Computed values

Within r²SCAN+U, Pb4BiFeTi4O15 (Cmm2) is found to have a maximum on-site magnetic moment of 3.77 μB, a spontaneous magnetization of 0.00 T and an energy change from FM to the most stable non-FM ordering of -19 meV per magnetic atom.
Within r²SCAN+U+rVV10, FeVMoO7 (P-1) is found to have a maximum on-site magnetic moment of 3.99 μB, a spontaneous magnetization of 0.00 T and an energy change from FM to the most stable non-FM ordering of -6 meV per magnetic atom. Experiment gives FeVMoO7 (P-1) an ordered moment of 4 μB (for Fe, at 4 K, by neutron diffraction).
monoclinic vanadium dioxide (P2$_{1}$/c) was studied in DFT (r2SCAN), where its maximum on-site magnetic moment equals 0.86 μB, its spontaneous magnetization equals 0.40 T and its unsigned degree of spin polarisation at E$_{F}$ equals 100 %.
the magnesium iron chromium oxide MgFe$_{3}$Cr$_{8}$O$_{16}$ (P-4m2) was studied in r²SCANh (remark: the magnetic order is undecided), where its maximum on-site magnetic moment equals 3.30 μB, its spontaneous magnetization equals 0.00 T and its energy change from FM to the most stable non-FM ordering equals -45 meV per magnetic atom.
the copper nickel oxide Cu$_{2}$NiO$_{3}$ (I4/mmm) was studied in DFT (r2SCAN), where its maximum on-site magnetic moment equals 1.57 μB, its spontaneous magnetization equals 0.00 T, its unsigned degree of spin polarisation at E$_{F}$ equals 0.00 % and its energy change from FM to the most stable non-FM ordering equals -52 meV per magnetic atom.
Ru2FeSi (Fm-3m) was studied in DFT (r2SCAN), where its maximum on-site magnetic moment equals 3.21 μB, its spontaneous magnetization equals 0.94 T, its unsigned degree of spin polarisation at E$_{F}$ equals 80 % and its energy change from FM to the most stable non-FM ordering equals 107 meV per magnetic atom. In the lab, Ru2FeSi (Fm-3m) shows an ordered moment of 3.7 μB (Heusler, L21/B2, for Fe, 4.2 K).
CaLaMnSbO$_{6}$ (Pc) was studied in DFT (r2SCAN), where its maximum on-site magnetic moment equals 4.13 μB, its spontaneous magnetization equals 0.00 T and its energy change from FM to the most stable non-FM ordering equals -20 meV per magnetic atom.
Within r²SCAN+rVV10, intermetallic CrAu$_{5}$ (Cmmm) is found to have a maximum on-site magnetic moment of 3.80 μB, a spontaneous magnetization of 0.00 T, an unsigned degree of spin polarisation at E$_{F}$ of 0.00 % and an energy change from FM to the most stable non-FM ordering of -26 meV per magnetic atom.
Within DFT (r2SCAN), VIr2 (I41/amd) is found to have a maximum on-site magnetic moment of 0.55 μB, a spontaneous magnetization of 0.12 T, an unsigned degree of spin polarisation at E$_{F}$ of 44 % and an energy change from FM to the most stable non-FM ordering of 10 meV per magnetic atom.
Within DFT (r2SCAN), B2 ScMg (remark: the magnetic order is undecided) is found to have a maximum on-site magnetic moment of 0.19 μB, a spontaneous magnetization of 0.00 T, an unsigned degree of spin polarisation at E$_{F}$ of 0.00 % and an energy change from FM to the most stable non-FM ordering of -1 meV per magnetic atom.
Ni$_{3}$O(OH)$_{4}$ (Pnma) was studied in r²SCANh (remark: the magnetic order is undecided), where its maximum on-site magnetic moment equals 1.69 μB, its spontaneous magnetization equals 0.00 T and its energy change from FM to the most stable non-FM ordering equals -38 meV per magnetic atom.
Within DFT (r2SCAN), intermetallic Pd$_{7}$Zn (Fm-3m) (remark: the magnetic order is undecided) is found to have a maximum on-site magnetic moment of 0.17 μB, a spontaneous magnetization of 0.11 T, an unsigned degree of spin polarisation at E$_{F}$ of 31 % and an energy change from FM to the most stable non-FM ordering of 1 meV per magnetic atom.
Within r²SCAN+U, the lithium cobalt fluoride Li$_{4}$CoF$_{7}$ (P1) (remark: the magnetic order is undecided) is found to have a maximum on-site magnetic moment of 3.12 μB, a spontaneous magnetization of 0.00 T and an energy change from FM to the most stable non-FM ordering of 0.0 meV per magnetic atom.
Within hybrid DFT (HSE06), the lithium zinc titanium oxide Li$_{3}$Zn$_{3}$Ti$_{6}$O$_{16}$ (P2$_{1}$) is found to have a maximum on-site magnetic moment of 0.61 μB, a spontaneous magnetization of 0.00 T and an energy change from FM to the most stable non-FM ordering of -1 meV per magnetic atom.
the copper manganese oxide Cu$_{2}$Mn$_{3}$O$_{8}$ (C2/m) was studied in DFT (r2SCAN), where its maximum on-site magnetic moment equals 2.50 μB, its spontaneous magnetization equals 0.00 T and its energy change from FM to the most stable non-FM ordering equals -2 meV per magnetic atom.
the hafnium iron phosphide HfFe$_{4}$P$_{2}$ (P4$_{2}$/mnm) was studied in DFT (r2SCAN), where its maximum on-site magnetic moment equals 2.42 μB, its spontaneous magnetization equals 1.21 T, its unsigned degree of spin polarisation at E$_{F}$ equals 44 % and its energy change from FM to the most stable non-FM ordering equals 40 meV per magnetic atom.
Within DFT (r2SCAN), MnCr2O4 (Fd-3m) is found to have a maximum on-site magnetic moment of 3.93 μB, a spontaneous magnetization of 0.31 T and an energy change from FM to the most stable non-FM ordering of -46 meV per magnetic atom. In experiments on it, the saturation moment per atom is 0.171 μB (spinel).
the titanium tin antimonide Ti$_{6}$SnSb (Pm-3) was studied in DFT (r2SCAN), where its maximum on-site magnetic moment equals 0.73 μB, its spontaneous magnetization equals 0.50 T, its unsigned degree of spin polarisation at E$_{F}$ equals 45 % and its energy change from FM to the most stable non-FM ordering equals 10 meV per magnetic atom.
the cerium platinum boride Ce$_{2}$Pt$_{8}$B (Amm2) was studied in DFT (r2SCAN) (remark: the magnetic order is undecided), where its maximum on-site magnetic moment equals 0.80 μB, its spontaneous magnetization equals 0.10 T, its unsigned degree of spin polarisation at E$_{F}$ equals 47 % and its energy change from FM to the most stable non-FM ordering equals 1 meV per magnetic atom.
Within DFT (r2SCAN), orthorhombic CaVO3 (Pnma) is found to have a maximum on-site magnetic moment of 0.81 μB, a spontaneous magnetization of 0.22 T, an unsigned degree of spin polarisation at E$_{F}$ of 100 % and an energy change from FM to the most stable non-FM ordering of 11 meV per magnetic atom.
the bismuth zirconium oxide Bi$_{6}$ZrO$_{12}$ (R-3) was studied in r²SCAN+rVV10 (remark: the magnetic order is undecided), where its maximum on-site magnetic moment equals 0.15 μB, its spontaneous magnetization equals 0.08 T, its unsigned degree of spin polarisation at E$_{F}$ equals 57 % and its energy change from FM to the most stable non-FM ordering equals 3 meV per magnetic atom.
Within DFT (r2SCAN), the gadolinium copper sulfide GdCuS$_{2}$ (P2$_{1}$/c) (remark: the magnetic order is undecided) is found to have a maximum on-site magnetic moment of 6.97 μB, a spontaneous magnetization of 0.00 T and an energy change from FM to the most stable non-FM ordering of -1 meV per magnetic atom.
MnVO4 (Pnma) was studied in r²SCAN+U, where its maximum on-site magnetic moment equals 3.30 μB, its spontaneous magnetization equals 0.00 T and its energy change from FM to the most stable non-FM ordering equals -4 meV per magnetic atom.
Within DFT (r2SCAN), the titanium vanadium oxide Ti$_{2}$VO$_{5}$ (Cmcm) is found to have a maximum on-site magnetic moment of 1.73 μB, a spontaneous magnetization of 0.00 T, an unsigned degree of spin polarisation at E$_{F}$ of 0.00 % and an energy change from FM to the most stable non-FM ordering of -5 meV per magnetic atom.
Within DFT (r2SCAN), V3Zn (Pm-3n) is found to have a maximum on-site magnetic moment of 1.17 μB, a spontaneous magnetization of 0.00 T, an unsigned degree of spin polarisation at E$_{F}$ of 0.00 % and an energy change from FM to the most stable non-FM ordering of -17 meV per magnetic atom.
Within r²SCAN+U, SrFeSbO$_{5}$ (P-1) is found to have a maximum on-site magnetic moment of 3.77 μB, a spontaneous magnetization of 0.00 T and an energy change from FM to the most stable non-FM ordering of -17 meV per magnetic atom.
Within DFT (r2SCAN), TcCo2Ga4 (P4/mmm) (remark: the magnetic order is undecided) is found to have a maximum on-site magnetic moment of 0.77 μB, a spontaneous magnetization of 0.00 T, an unsigned degree of spin polarisation at E$_{F}$ of 0.00 % and an energy change from FM to the most stable non-FM ordering of -2 meV per magnetic atom.
the manganese germanide Mn$_{8}$Ge (Fmmm) was studied in DFT (r2SCAN), where its maximum on-site magnetic moment equals 3.81 μB, its spontaneous magnetization equals 0.00 T and its unsigned degree of spin polarisation at E$_{F}$ equals 0.00 %.
Within DFT (r2SCAN), the lanthanum zinc silicide La$_{3}$ZnSi$_{3}$ (Cmcm) is found to have a maximum on-site magnetic moment of 0.15 μB, a spontaneous magnetization of 0.07 T and an unsigned degree of spin polarisation at E$_{F}$ of 21 %.
Ni2FeO2(BO3) (Pbam) was studied in r²SCAN+U, where its maximum on-site magnetic moment equals 3.96 μB, its spontaneous magnetization equals 0.41 T and its energy change from FM to the most stable non-FM ordering equals -46 meV per magnetic atom.
the samarium chromium sulfide SmCrS$_{3}$ (Pnma) was studied in r²SCAN+rVV10 (remark: 4f moments left out), where its maximum on-site magnetic moment equals 2.68 μB, its spontaneous magnetization equals 0.00 T and its energy change from FM to the most stable non-FM ordering equals -27 meV per magnetic atom.
filled skutterudite SrFe$_{4}$Sb$_{12}$ was studied in DFT (r2SCAN), where its maximum on-site magnetic moment equals 1.46 μB, its spontaneous magnetization equals 0.00 T, its unsigned degree of spin polarisation at E$_{F}$ equals 0.00 % and its energy change from FM to the most stable non-FM ordering equals -45 meV per magnetic atom.